Computed values

## ScZnAlO4 in R3m, -3% biaxial strain in the (0001) plane, other dimensions held
DFT-PBEsol results
calculated band gap: 3.38 eV

## Ru3PrB2 in P6/mmm, -2% biaxial strain in the (0001) plane
SevenNet-0 (machine-learned potential) results
volume: 13.5 Å³/atom
measured: unstrained Ru3PrB2 (P6/mmm): volume = 13.32 Å³/atom (diffraction)

## Pb3Si2C3 in Pm
PET-MAD-S 1.6 (machine-learned potential) results
lowest zone-center optical phonon frequency (negative if imaginary): 37.32 cm^-1

## GeSiS2Se2 in C2
DFT-PBEsol results
remark: without LO-TO splitting
highest Γ-point phonon frequency: 509 cm^-1

## TaBaO3 in Pm-3m, +3% biaxial strain in the (111) plane
PET-OMAD-S (machine-learned potential) results
lowest zone-center optical phonon frequency (negative if imaginary): 85.68 cm^-1

## LiInO2 in I41/amd, at 20 GPa
PBEsol+D3(BJ) results
volume: 9.4 Å³/atom

## Cd6S4SeTe in P3m1
HSE06+D3(BJ)-ATM results
calculated band gap: 0.54 eV

## ordered In0.5Ga0.5N in P3m1, +1% uniaxial strain along [0001], other dimensions held
PET-OMAD-S (machine-learned potential) results
strain energy per atom: 1.245 meV/atom
σ (uniaxial, tension positive): 2.964 GPa